Computed values

compound  space group  system  experiment  functional  remark  result
Ti₂N₂O  Imm2  on the lattice of Ge2N2O  -  PBEsol  -  low-frequency dielectric constant 12
ordered Sn₀.₇₅Si₀.₂₅O₂  Immm  -  -  MACE-MPA-0 (machine-learned potential)  -  Voigt–Reuss–Hill shear modulus 90.55 GPa; isotropic Young's modulus in the Voigt–Reuss–Hill (VRH) scheme 234.1 GPa; VRH Poisson's ratio 0.293; isotropic aggregate V_P 7.045 km/s; S-wave velocity of the polycrystalline material 3.813 km/s; Θ_D (elastic) 563.2 K
ordered Li₀.₈Na₀.₂F  I4/mmm  -  -  PBEsol  -  Voigt–Reuss–Hill shear modulus 42.86 GPa; isotropic Young's modulus in the Voigt–Reuss–Hill (VRH) scheme 104.6 GPa; elastic tensor component C11 117.5 GPa; elastic tensor component C12 30.44 GPa; elastic tensor component C13 36.17 GPa
ScInN2  P4/mmm  -  -  PBE  -  cell volume per atom 12 Å^3/atom
orthorhombic PtSi  -  -3% biaxial strain in the (001) plane  unstrained PtSi (Pnma): volume = 14.79 Å³/atom (diffraction)  PET-OMat-S (machine-learned potential)  -  cell volume per atom 15 Å^3/atom
tausonite (TiSrO₃)  -  +0.75% uniaxial strain along [111]  -  MACE-MPA-0 (machine-learned potential)  -  strain-induced change in total energy 0.584 meV/atom; uniaxial stress σ (positive in tension) 2.023 GPa
ordered Si₀.₆₂₅Ge₀.₃₇₅  P4̄3m  -2.25% uniaxial strain along [110]  -  SevenNet-0 (machine-learned potential)  -  strain-induced change in total energy 3.336 meV/atom; uniaxial stress σ (positive in tension) -2.216 GPa
Ti₄LaCa₂NaO₁₂  P4̄2m  +1.6% biaxial strain in the (100) plane, other dimensions held  -  PBE  -  mean nearest-neighbour distance 2.088 Å; shortest bond length from La to its first coordination sphere 2.507 Å; longest La bond length in the first coordination shell 2.764 Å
NaKH₂O₂  Pm  -  -  SevenNet-l3i5+D3(BJ) (machine-learned potential)  -  cell volume per atom 13 Å^3/atom
AlGaIn₂O₆  Cm  +1.5% uniaxial strain along [010]  -  MACE-MPA-0 (machine-learned potential)  -  strain-induced change in total energy 1.491 meV/atom; uniaxial stress σ (positive in tension) 2.567 GPa
Nb₂CGe  P6₃/mmc  on the lattice of Nb2CIn  -  SevenNet-0 (machine-learned potential)  -  minimum optical phonon frequency ω_min at the Γ point (imaginary modes negative) 26.40 cm⁻¹
rock-salt VN  Fm3̄m  -  -  LDA  without LO-TO splitting  highest phonon wavenumber at q = 0 (without LO–TO splitting) 421 cm⁻¹
ordered Hf₀.₅Ti₀.₅Si₂  Amm2  -1% biaxial strain in the (010) plane  -  PBE  -  a-axis lattice constant 3.582 Å; b 3.638 Å; lattice constant c 13.98 Å; ρ_calc 6.174 g/cc; mean nearest-neighbour distance 2.531 Å; shortest bond length from Si to its first coordination sphere 2.401 Å
Na3Ag2NiO4  Pmn21  -  -  PBE+U  -  a-axis lattice constant 7.775 Å; b 5.905 Å; lattice constant c 6.165 Å
Mg5SnO6  C2/m  -  -  PBE  -  harmonic mean of the directional hole effective masses 1.470 m₀
Al₃Cu  R3̄m  +0.5% biaxial strain in the (11-20) plane  -  PBEsol  -  cell volume per atom 15 Å^3/atom